DFT results

Compound; Space group; Case; Functional; Remark; Volume per atom [Å^3/atom]; observed
cubic Nb6IrPt intermetallic; Pm-3; -; r²SCAN; -; 17.2; -
Fe2Co; P-3m1; +1.5% biaxial strain in the (0001) plane; HSE; -; 12.1; -
monoclinic ordered In0.5Al0.5Se; C2/c; -; HSE; -; 27.9; -
Sr3Zn2P4; C2/m; -; MACE-MPA-0 (machine-learned potential); -; 23.2; -
AgCNS; Pnnm; -1.5% biaxial strain in the (001) plane; MACE-MPA-0 (machine-learned potential); -; 21.4; unstrained AgCNS (Pnnm): volume 20.16 Å³/atom (diffraction)
monoclinic ordered Sc2Hf0.5Ti0.5Ir3; C2/m; -; GGA-PBEsol; -; 16.1; -
cubic OsGa intermetallic; Pm-3m; -; HSE; -; 13.7; -
orthorhombic PrNiB2 (praseodymium nickel boride); Amm2; -; GGA-PBEsol; -; 13.7; -
TlCu3O2; P2; -; MACE-MPA-0+D3(BJ) (machine-learned potential); -; 15.8; -
tetragonal N2SiSr; I-42d; -; HSE; -; 13.1; N2SiSr (P21/c): volume 13.81 Å³/atom (diffraction)
monoclinic C3Cd2N6Zn; C2/m; -1% biaxial strain in the (010) plane; r²SCAN+D3(BJ)-ATM; -; 12.1; -
rhombohedral CuZn5 intermetallic; R32; -; SevenNet-l3i5 (machine-learned potential); doubtful: it relaxed to a cell whose proportions differ from the given one's by over 8%; 14.3; -
rhombohedral ordered Cd0.2Hg0.6Zn0.2Te; R3m; -; SCAN+rVV10; doubtful: the cell isn't fully relaxed; 32.7; -
rhombohedral CaCsN3O6; R3; -; r²SCAN-L; -; 15.2; -
triclinic LaYO4 (lanthanum yttrium oxide); P1; -; MS0; -; 14.2; -
monoclinic Al3InN3P; Pm; -2.25% biaxial strain in the (001) plane; SevenNet-0+D3(BJ) (machine-learned potential); -; 13.5; -